Calculated properties

formula & space group & system & functional & remark & result & experimental value \\
\hline
SrMn$_2$Bi$_2$ & P$\bar{3}$m1, no. 164 & - & LDA & not the ground state & electronic DOS in a window of about ±0.2 eV centered on the Fermi energy 1.119 states/eV per atom; near-E$_F$ spin polarization -57.60 %; maximum local spin moment 3.955 Bohr magnetons & - \\
AlBNP & Pmc2$_1$, no. 26 & (100) plane strained biaxially by +1.5% & PBE0 & - & calculated lowest direct band-gap energy E$_{dir}$ 2.651 eV & - \\
NaCl-type gallium monotelluride & - & (001) plane strained biaxially by +1.5% & HSE & - & electronic DOS in a window of about ±0.2 eV centered on the Fermi energy 0.407 states/eV per atom; ⟨v$_F$⟩ 10.75 10⁵ m/s; energy relative to the unstrained structure -0.327 meV per atom; mean in-plane normal stress in the tension-positive convention 0.356 GPa & - \\
Cu6SnWSe4S4 & Imm2 & - & vdW-DF3-opt1 & - & enthalpy of formation -0.4 eV per atom & - \\
Ti2AgAl3 & P3m1 & - & HSE & - & elastic stiffness coefficient c$_{33}$ 236.6 GPa; elastic stiffness coefficient c$_{44}$ 43.59 GPa; polycrystalline Poisson's ratio ν (Hill average) 0.311; longitudinal sound velocity v$_l$ (polycrystalline) 5.906 km/s; S-wave velocity of the polycrystalline material 3.095 km/s; Debye temperature derived from elastic moduli 402.2 K & - \\
RbBiIn2Cl6 & R3 & - & GGA-PBEsol & without LO-TO splitting & highest Γ-point phonon frequency 242 cm-1 & - \\
FePTe & P2$_1$/c, no. 14 & - & evGW@r2SCAN & - & calculated lowest direct band-gap energy E$_{dir}$ 1.322 eV & - \\
TaNbRu$_3$Co$_3$ & P4mm, no. 99 & - & SevenNet-0 (machine-learned potential) & - & enthalpy of formation -0.1 eV per atom & - \\
Cu$_5$Ge & R32, no. 155 & biaxially strained by +2.4% in the (0001) plane, cell otherwise fixed & r2SCAN+D3(BJ)-ATM & - & calculated band-gap energy 0.0 eV & - \\
Sb$_3$GaAlAs$_5$ & Cm, no. 8 & - & GGA-PBEsol & - & calculated band-gap energy 0.0 eV & - \\
Cd4SSeTe2 & P3m1 & - & r²SCAN & - & electron effective mass m* 0.10 mₑ & - \\
Al$_6$Si$_5$ & R$\bar{3}$c, no. 167 & in the unit cell of Al$_6$Ge$_5$ & r2SCANh & - & calculated band-gap energy 1.1 eV & - \\
Y$_3$PtGa$_3$Si$_2$ & P$\bar{6}$2m, no. 189 & - & optB88-vdW & - & electronic DOS in a window of about ±0.2 eV centered on the Fermi energy 0.456 states/eV per atom & - \\
MgZn$_3$O$_4$ & P$\bar{4}$m2, no. 115 & - & r2SCAN0 & - & calculated lowest direct band-gap energy E$_{dir}$ 3.967 eV & Mg0.25Zn0.75O (alloy, wurtzite, P63mc): band gap = 3.8 eV (film, 300 K, optical absorption) \\
3C-germanium carbide & - & - & r²SCAN & - & relative total energy (R3m phase taken as zero) -0.72 meV per atom & - \\
Sc2SnSb & R-3m & - & mBEEF & - & enthalpy of formation -0.7 eV per atom & - \\